DFT results

| Crystal | Symmetry | measured | Functional | Remark | Formation energy from the elements [eV per atom] |
|---|---|---|---|---|---|
| Ti2Fe7 | No. 69 | - | PET-OMat-S (machine-learned potential) | - | -0.2 |
| VNi2Ge | No. 11 | - | SCAN | doubtful: it includes the strain energy of another functional's geometry | -0.3 |
| ZrFeCoGa | No. 216 | - | DFT (r2SCAN) | - | -0.3 |
| Mn2Co3Sn | No. 65 | - | optPBE-vdW | doubtful: it includes the strain energy of another functional's geometry | 0.0 |
| CaCoIn2 | No. 63 | - | DFT-PBEsol | - | -0.2 |
| Pt4AuNi5 | No. 123 | - | DFT (r2SCAN) | doubtful | -0.1 |
| TaS2 | No. 187 | TaS2 (P63/mmc): formation enthalpy = -354 kJ/mol, or -1.223 eV/atom (powder, Kubaschewski's thermochemical tables) | r2SCAN+D3(BJ) | - | -1.3 |
| HfZrTi2As2 | Cmmm | - | MACE-MPA-0 (machine-learned potential) | - | -0.9 |